Computed values

Q: What does PBEsol give for RbMgMnCl6 in C2 (remark: doubtful)?
A: The electron effective mass m* is 4.50 m_e.

Task: estimate the HSE06 result for the (100) facet of LaPdGa₂Si in Imm2 (film thickness 8.4 Å).
Answer: work function 4.03 eV

Q: What does rev-vdW-DF2 give for SrHSBr in P6₃mc (remark: doubtful: it includes the strain energy of another functional's geometry)?
A: The ΔEf is -1.51 eV per atom.

Q: What does rVV10 give for a Cl_S center in SiSSe in P-1 (1 in every 12 substituted)?
A: The ΔE_sub is 0.74 eV.

Q: What does PET-OMAD-S (machine-learned potential) give for TaRuRhGa in I-4m2?
A: The B0 is 231 GPa.

Q: What does r2SCAN give for an Ir_Co center in Co₂HfSi₂ in I4/mmm (1 in every 10 substituted)?
A: The density of states within about 0.4 eV of the Fermi energy is 0.459 states/eV per atom.

Q: What does r2SCAN+rVV10 give for an isolated sheet of 1T-CoSe₂ (1L nanosheet)?
A: The work function is 5.73 eV.

Q: What does GAM give for a V_Ni⁰ center in LaNi₂GeN in C2/c (30 atoms per supercell)?
A: The density of states within about 0.4 eV of the Fermi energy is 0.661 states/eV per atom.

Task: estimate the SCAN+rVV10 result for a Sc_Zr center (next to 6 S) in Hf₃Zr₂S₆Se₄ in P3m1 (1 in every 6 substituted) (remark: doubtful: it includes the strain energy of another functional's geometry).
Answer: ΔE_sub 0.68 eV

Q: What does PBEsol give for Sn substituting for Ta (16-fold site) in Ta3Nb3Co7 in R3m (1 in 12)?
A: The ΔE_sub is 0.22 eV.

Task: estimate the LDA result for the (101) facet of LaGa₆ in P4/nbm (film thickness 11.8 Å).
Answer: theoretical bandgap energy 0.00 eV

Q: What does TM give for PrRuSi in P4/nmm?
A: The density of states within about 0.4 eV of the Fermi energy is 1.567 states/eV per atom, the spin polarisation of the electronic states near the Fermi level is 57.14 % and the maximum local spin moment is 2.076 μB.
In the lab, it shows an ordered moment of 2.67 μB (for Pr, neutron diffraction).

Task: estimate the PBEsol result for the (111) facet of L12 TiAl₃ (film thickness 6.8 Å).
Answer: density of states within about 0.2 eV of the Fermi energy 0.571 states/eV per atom

Task: estimate the r2SCAN result for a Si_C center in Yb₃InC in Pm-3m (1 in every 7 substituted).
Answer: lattice parameter a 4.961 Å, average distance from the dopant site to its 6 nearest neighbors 2.699 Å and change in cell volume per atom 4.427 %

Task: estimate the PBEsol result for a Cr_V center in VNiGe in P6₃mc (1 in every 12 substituted) (remark: doubtful: the cells may be in different spin or electronic states, so their differences needn't come from the stated change).
Answer: density of states within about 0.4 eV of the Fermi energy 0.957 states/eV per atom, spin polarisation of the electronic states near the Fermi level -0.03 % and net magnetic moment of the simulation cell (spin only) 1.458 μB

Q: What does LDA give for ScNi₄Zn in F-43m?
A: The density of states within about 0.4 eV of the Fermi energy is 0.778 states/eV per atom.

Task: estimate the r2SCAN+D3(BJ) result for an isolated sheet of VPt₂S₄Te₂ in C2/m (1L nanosheet).
Answer: ⟨dNN⟩ 2.454 Å, out-of-plane distance between the outermost atoms 3.600 Å, lattice parameter a 3.527 Å and b-axis length 18.66 Å

Task: estimate the PBEsol result for YPo in Fm-3m.
Answer: volume 30.6 Å³/atom
Measurements on it find a volume of 30.53 Å³/atom (diffraction).

Task: estimate the r2SCAN result for F substituting for O (site 2 of 4) in ZrVO4 in C2/m (6.25% F).
Answer: theoretical energy gap between occupied and unoccupied states 0.559 eV

Task: estimate the r2SCAN+SOC result for SrCa₂Au₃ in P4/mmm (remark: doubtful: it includes the strain energy of another functional's geometry).
Answer: ΔEf -0.80 eV per atom

Q: What does PBEsol give for the (11-20) facet of LaIrSbO₆ in P312 (film thickness 7.9 Å)?
A: The work function is 5.36 eV.

Task: estimate the LDA result for a S_Se center in TaNbSe₈ in P422 (doped with 6.25% sulfur) (remark: doubtful: the cells may differ in a second way, such as a distortion that only some of them made, so their differences needn't come from the stated change).
Answer: density of states within about 0.4 eV of the Fermi energy 0.266 states/eV per atom

Q: What does r2SCAN give for a V_O⁰ center (site 3 of 3) in Li₂MnTeO₆ in C2 (30 atoms per supercell)?
A: The average displacement of first-nearest-neighbor atoms away from the defect site is 0.111 Å.

Q: What does r2SCAN give for an Al_Cd center in CdZn₃Te₄ in P1 (1 in every 4 substituted) (remark: doubtful)?
A: The ΔE_sub is 1.12 eV.

Task: estimate the r2SCAN result for the (100) facet of LaRuNAs in P4/nmm (film thickness 6.1 Å).
Answer: density of states within about 0.2 eV of the Fermi energy 0.479 states/eV per atom

Q: What does rVV10 give for Cs₂KI₃ in P-3m1?
A: The theoretical bandgap energy is 3.37 eV.

Task: estimate the PBEsol result for RbErO2 in R-3m.
Answer: net spin moment 0.75 Bohr magnetons per atom

Task: estimate the PET-MAD-S 1.6 (machine-learned potential) result for Na₂Cd₂AsP in P-4m2.
Answer: Hill-averaged shear modulus GH 28.47 GPa, isotropic Young's modulus in the Voigt–Reuss–Hill (VRH) scheme 70.92 GPa, NaCdAs–NaCdP mixing energy (F-43m endmembers as reference) 2.237 meV per atom, VRH Poisson's ratio 0.245, speed of sound (longitudinal, polycrystalline) 4.253 km/s and transverse acoustic velocity vT in polycrystalline form 2.470 km/s

Q: What does HSE12s give for Bi2Te3-type In₂Te₃?
A: The density of states within about 0.4 eV of the Fermi energy is 0.224 states/eV per atom.

Task: estimate the optB88-vdW result for a Sb_Ge center (site 3 of 3) in Ca₂TaPt₃Ge₄ in C222 (1 in every 12 substituted) (remark: doubtful: it includes the strain energy of another functional's geometry).
Answer: ΔE_sub 0.48 eV

Task: estimate the r2SCAN result for the (010) facet of BaS₃ in Aea2 (film thickness 8.6 Å).
Answer: surface energy σ 0.27 J/m2

Task: estimate the HSE12s result for Li substituting for Cu (site 1 of 4) in Cu10Sn3 in P63/m (1 in 20).
Answer: density of states within about 0.4 eV of the Fermi energy 0.170 states/eV per atom